chalcopyrite zinc tin nitride [I-42d] was studied in DFT (r2SCAN), where its calculated Eg (direct) equals 0.405 eV. cubic perovskite barium metatitanate (ε_biax = -2.4% in the (001) plane, all other strains zero) was studied in DFT (PBEsol), where its calculated Eg (direct) equals 1.896 eV. Experiment gives unstrained BaTiO3 (Pm-3m) a band gap of 3.41 eV (thermal gap from high-temperature equilibrium conductivity (above 600 C), conductivity minimum vs PO2). Within r2SCANh, hexagonal Sr3Ca3As4N2 [P-62m] is found to have a calculated Eg (direct) of 1.758 eV. Within SCAN0, COTe [R3m] (+2% uniaxial strain along [11-20], other dimensions held) is found to have a calculated Eg (direct) of 5.032 eV. rhombohedral AuScO2 [R-3m] was studied in DFT (PBEsol), where its calculated Eg (direct) equals 1.819 eV. rhombohedral MgLa2ZrO6 [R-3] (biaxial ε∥ = +0.5%, (0001) plane) was studied in hybrid DFT (HSE06), where its calculated Eg (direct) equals 6.077 eV, its median optical transition energy E_med equals 10.24 eV, its E_strain equals 0.607 meV per atom and its average in-plane normal stress (+ tensile, − compressive) equals 1.778 GPa. Within DFT (r2SCAN), monoclinic Ta2O5 (ditantalum pentoxide) [C2/m] (uniaxial strain ∥ [100]: +1.2%) is found to have a calculated Eg (direct) of 3.771 eV. Experimentally, unstrained Ta2O5 (Amm2) has a band gap of 4.0 eV (powder, diffuse reflectance). triclinic Pb4H6Cl10Si4 [P-1] (pressurized to 4.5 GPa) was studied in optB86b-vdW, where its calculated Eg (direct) equals 1.919 eV. delafossite YCuO2 [R-3m] (biaxial ε∥ = +2.4%, (10-10) plane) was studied in GLLB-SC, where its calculated Eg (direct) equals 5.243 eV. Within DSH, Mg2Cu4SiGeS6Se2 [Cm] (at 20 GPa) is found to have a calculated Eg (direct) of 2.153 eV. Within DD-r2SCANH, moganite (silicon(IV) oxide) [C2/c] is found to have a calculated Eg (direct) of 10.54 eV. Experimentally, SiO2 (P42/mnm) has an optical gap of 8.75 eV (single crystal, 290 K, optical absorption threshold). RbYbSe2 [R-3m] (+0.5% biaxial strain in the (0001) plane) was studied in hybrid DFT (HSE06) (remark: 4f levels left out), where its calculated Eg (direct) equals 3.646 eV, its E_strain equals 0.402 meV per atom and its average in-plane normal stress (+ tensile, − compressive) equals 0.428 GPa. Within hybrid DFT (HSE06), LiSbSe2 [R-3m] (on the lattice of InSbSe2) is found to have a calculated Eg (direct) of 1.383 eV. BaAl2Hf2O8 [P-3] was studied in hybrid DFT (HSE06), where its calculated Eg (direct) equals 5.981 eV and its mh* (harmonic average over directions) equals 4.490 m₀. monoclinic As2Te3 (diarsenic tritelluride) [C2/m] was studied in N12-SX (remark: doubtful: a label or description may not fit the structure that was computed), where its calculated Eg (direct) equals 0.550 eV. As measured, As2Te3 (monoclinic, C2/m) has a band gap of 1.0 eV (0 K). Within HISS, triclinic C18H10O4 [P-1] is found to have a calculated Eg (direct) of 2.421 eV. Within DD-PBE0, Na2InAlTe4 [I-4] is found to have a calculated Eg (direct) of 2.639 eV. tetragonal ScGaH4F2 [I4/mmm] was studied in EV93, where its calculated Eg (direct) equals 2.820 eV. tetragonal Sr2ZrO2Te2 [I4/mmm] was studied in hybrid DFT (HSE06), where its calculated Eg (direct) equals 1.728 eV and its median optical transition energy E_med equals 5.720 eV. Within PBEsol+U, monoclinic TiGeO4 [Cm] is found to have a calculated Eg (direct) of 2.992 eV. Within hybrid DFT (HSE06), monoclinic Cd2Hg3Se2TeS2 [Pm] (pressurized to 1.5 GPa) is found to have a calculated Eg (direct) of 0.295 eV. Within hybrid DFT (HSE06), cubic KVN2 [Fd-3m] (with the lattice vectors of RbVN2) is found to have a calculated Eg (direct) of 1.308 eV. Within hybrid DFT (HSE06), ilmenite NiTiO3 [R-3] is found to have a calculated Eg (direct) of 4.415 eV and a max. atomic spin moment ms of 1.724 μB. In the lab, it shows an ordered moment of 2.25 μB (powder, for Ni, neutron diffraction). Within M06-2X, C4H3RuO4P [Cc] is found to have a calculated Eg (direct) of 7.039 eV.